Computed values

We ran r²SCAN+rVV10 on SnGe2Se6 [C2/m] (remark: doubtful: it relaxed to a cell whose proportions differ from the given one's by over 8%) and found that its formation energy from the elements is -0.24 eV atom⁻¹. When SrTe [P63/mmc] (at 1.5 GPa) is calculated with PBEsol, the lowest Γ-point phonon frequency excluding acoustic modes (imaginary reported as negative) is 85.25 cm⁻¹. When BeCu2Cl4 [I-42m] (at 8 GPa) is calculated with r²SCAN+rVV10, the calculated direct gap E_g,dir is 3.034 eV. When Ba4Zn [I4/mmm] is calculated with PBEsol, the elastic stiffness c33 is 17.68 GPa, the elastic stiffness c44 is 8.46 GPa, the Voigt-Reuss-Hill Poisson ratio ν_VRH is 0.237, the longitudinal sound speed in the polycrystalline material is 2.230 km/s, the S-wave velocity of the polycrystalline material is 1.309 km/s and the elastic Debye temperature θ_D is 119.6 K. We ran PBEsol on Cd3ZnSe3Te [P3m1] and found that its conduction-band effective mass is 0.06 m₀. When Mg3ZnO4 [Pm-3m] ((001) biaxial strain, ε = +2%) is calculated with PBEsol+U, the calculated bandgap energy is 2.38 eV. We ran HSE06 on hexagonal MnCoGe [P6_3/mmc] (uniaxially strained by +3% along [11-20]) and found that its lowest Γ-point phonon frequency excluding acoustic modes (imaginary reported as negative) is 48.72 cm⁻¹. When Cu2SiO3 [Cmc21] (+1.6% biaxial strain in the (100) plane) is calculated with rVV10, the volume per atom is 13.4 A^3/atom. When W2N [Pmmn] is calculated with PBEsol, the volume per atom is 11.9 A^3/atom. We ran AFQMC on BeS [P-3m1] and found that its E_coh is 4.418 eV atom⁻¹. When BeS (F-43m) is measured, the cohesive energy is 824 kJ/mol (heats of formation). We ran r²SCAN+D3(BJ)-ATM on BaSrO2 [P4/mmm] and found that its volume per atom is 19.2 A^3/atom. We ran MACE-MPA-0 (machine-learned potential) on LaTiO [P4/nmm] and found that its formation energy from the elements is -1.86 eV atom⁻¹. We ran r2SCAN on Ga4AlP5 [I-4m2] and found that its formation energy from the elements is -0.57 eV atom⁻¹. We ran N12 on Cu2CdTiS4 [I-42m] (remark: without LO-TO splitting) and found that its highest-frequency Γ mode without LO–TO splitting is 417 cm⁻¹. When Pb3S2Se [Immm] is calculated with PBEsol, the bulk modulus B is 58 GPa. When Sc2ZrGaN [P4/mmm] is calculated with SCAN+rVV10, the volume per atom is 16.8 A^3/atom. When Mo2AuC [R3m] is calculated with PET-OMAD-S (machine-learned potential), the lowest Γ-point phonon frequency excluding acoustic modes (imaginary reported as negative) is 88.22 cm⁻¹. When TiRuAl [Cmcm] is calculated with TM, the near-Fermi-level density of states (DOS, window half-width ≈ 0.2 eV) is 0.630 states/eV per atom. When BaSrCa2O2S2 [P3m1] is calculated with r2SCAN, the lowest Γ-point phonon frequency excluding acoustic modes (imaginary reported as negative) is 53.91 cm⁻¹, the one-third of the trace of the high-frequency dielectric tensor is 3.667, the mean long-wavelength refractive index is 1.915 and the birefringence n_∥ − n_⊥ relative to the optic axis is -0.005. When Ti2MoCu [Fm-3m] is calculated with EAM (force field), the G_H is 48.90 GPa, the Young's modulus (Voigt–Reuss–Hill average) is 129.8 GPa, the elastic stiffness c11 is 157.9 GPa, the elastic stiffness c12 is 108.2 GPa, the elastic stiffness c44 is 76.75 GPa and the Voigt-Reuss-Hill Poisson ratio ν_VRH is 0.327. We ran LDA+U on zinc-blende ZnSe [F-43m] (uniaxially strained by +0.75% along [110]) and found that its lowest Γ-point phonon frequency excluding acoustic modes (imaginary reported as negative) is 217.9 cm⁻¹, its one-third of the trace of the high-frequency dielectric tensor is 6.974 and its mean long-wavelength refractive index is 2.641. Experiment gives unstrained ZnSe (F-43m) an electronic permittivity of 6. Experiment gives unstrained ZnSe (cubic, F-43m) a refractive index of 2.6 (single crystal, at 633 nm). We ran vdW-DF-cx on Ti2PdTe3Se3 [R3] (remark: doubtful: it includes the strain energy of another functional's geometry) and found that its formation energy from the elements is -0.69 eV atom⁻¹. We ran r²SCAN+D3(BJ)-ATM on Mg2WO5 [Cmcm] (remark: without LO-TO splitting) and found that its highest-frequency Γ mode without LO–TO splitting is 895 cm⁻¹. We ran HSEsol+SOC on KHfO3 [C2/m] (remark: without LO-TO splitting) and found that its highest-frequency Γ mode without LO–TO splitting is 1058 cm⁻¹. When PtNi3 [R-3m] is calculated with PET-OMat-S (machine-learned potential), the volume per atom is 12.3 A^3/atom. When RbLiH2I4 [I222] is calculated with HSE06, the volume per atom is 35.9 A^3/atom. We ran WC on wurtzite GaN (uniaxially strained by +2.4% along [11-20]) and found that its calculated bandgap energy is 1.59 eV. As measured, unstrained GaN (2H, P63mc) has a band gap of 3.39 eV (300 K). When NbWSSe3 [P3m1] is calculated with rVV10, the volume per atom is 21.4 A^3/atom. We ran MS-PBEl on Hf4N [Cmmm] (in the Ti4N lattice) and found that its near-Fermi-level density of states (DOS, window half-width ≈ 0.2 eV) is 0.505 states/eV per atom. We ran QSGW on CsCl-type CaTe (under 1.5 GPa) and found that its calculated bandgap energy is 0.76 eV. In experiments on CaTe (Fm-3m) at ambient pressure, the optical gap is 4.1 eV. We ran PBEsol on RbZn2BO3Cl2 [R32] and found that its elastic stiffness c13 is 19.00 GPa, its elastic stiffness c33 is 26.81 GPa, its elastic stiffness c44 is 7.36 GPa, its Voigt-Reuss-Hill Poisson ratio ν_VRH is 0.312, its longitudinal sound speed in the polycrystalline material is 4.177 km/s and its S-wave velocity of the polycrystalline material is 2.182 km/s. When MgCdZn3S5 [R3m] ((0001) biaxial strain, ε = -1%) is calculated with r2SCAN, the strain energy is 1.740 meV per atom and the mean in-plane normal stress in the tension-positive convention is -1.329 GPa.